crystal	space group	case	method	result	expt.
YTcRu	Cmcm	-	r2SCAN	relative spread of the superconducting gap over the Fermi surface (r2SCAN, with any SOC correction) 48 %; clean-limit London penetration depth (r2SCAN, with any spin-orbit correction) 67 nm; intrinsic coherence length ξ_0 (r²SCAN, SOC-corrected where applicable) 90 nm; λ⟨ω²⟩ (r2SCAN, with any SOC correction) 173 meV²; ω_log (r2SCAN, with any SOC correction) 14.2 meV	-
tetragonal germanium dioxide	-	temperature: 300, grain: 20	Boltzmann equation in r2SCAN	average lattice thermal conductivity at 300 K from the Boltzmann transport equation with r2SCAN 46.75 W/(m K); minimum principal component of κ_ph(300 K) from the BTE at the r²SCAN level 39.02 W/(m K); κ_ph anisotropy ratio (max/min, 300 K, r2SCAN-BTE) 1.59; mean relative phonon linewidth at 300 K (BTE, r2SCAN) 0.86 %; relative coherence contribution to the lattice thermal conductivity at 300 K (BTE, r2SCAN) 0.57 %; r2SCAN orientationally averaged lattice thermal conductivity κ_lat for 20 nm grains at 300 K 14.4 W/(m K)	GeO2 (P42/mnm): thermal conductivity 52.9 W/(m K) (film, 1100 nm, along c, 300 K, time-domain thermoreflectance)